Simulation summary

With DFT-HSE06, we obtain for monoclinic Ge3HfO8 in #3 a cell volume per atom of 9.8 Å³/atom. With DFT-PBEsol, we obtain for C in Ia-3 a cell volume per atom of 5.5 Å³/atom. In experiments on C (Fd-3m), the volume is 5.67 Å³/atom (323 K, diffraction). Calculations on tetragonal Hg2MgTe4Zn in #115 (uniaxially strained by +0.5% along [001]) with DFT-r2SCAN yield a cell volume per atom of 33.2 Å³/atom. With DFT-r2SCAN, we obtain for LaPtSbO6 in P312 (-2.4% biaxial strain in the (10-10) plane) a cell volume per atom of 13.6 Å³/atom.